{"formula": "fergusonite LaNbO4", "sg": "C2/c", "xc": "r2SCAN", "cell volume per atom [Å^3/atom]": 14.0, "lab value": "volume 13.85 Å³/atom (diffraction)"}